Computed values

trigonal CrInTeO6 in P321, #150 by r2SCAN+U+rVV10 => calculated least direct gap 2.46 eV, calculated band gap with spin-orbit coupling 2.18 eV
triclinic Sm2(SeO3)3 (samarium selenite) in P-1, #2 by HSE06 (remark: 4f levels left out) => calculated least direct gap 5.32 eV, calculated band gap with spin-orbit coupling 5.26 eV
rhombohedral PbGeS2 in R3m, #160 by HSE06 => calculated least direct gap 0.66 eV, calculated band gap with spin-orbit coupling 0.46 eV
orthorhombic TaAcO4 in Cmc2_1, #36 by HSE06 => calculated least direct gap 4.83 eV, calculated band gap with spin-orbit coupling 4.69 eV
SrCoGe2O6 in C2/c by HSE06 => calculated least direct gap 3.51 eV
ZnHfN2 in P3m1 by HSE06 => calculated least direct gap 3.69 eV, calculated band gap with spin-orbit coupling 3.31 eV, density 9.33 g/cm³, energy above competing phases -45 meV/atom
orthorhombic Sn2TiS4 in Pbam, #55 by HSE06 => calculated least direct gap 0.77 eV, calculated band gap with spin-orbit coupling 0.71 eV
monoclinic GaSi3C3N in Pm, #6 by HSE06 => calculated least direct gap 4.22 eV
monoclinic Sb4Se3S3 in P2_1/m, #11 by HSE06 => calculated least direct gap 1.64 eV; vs experiment: Sb4Se3S3 (alloy, Pnma): band gap = 1.33 eV (nanostructure, optical absorption)
triclinic CuTiO3 (copper titanate) in P-1, #2 by r2SCAN+U => calculated least direct gap 2.13 eV
monoclinic Y2Ge2O7 (yttrium pyrogermanate) in C2/m, #12 by HSE06 => calculated least direct gap 5.86 eV
orthorhombic TmLiSiO4 in Pnma, #62 by HSE06 (remark: 4f levels left out) => calculated least direct gap 6.73 eV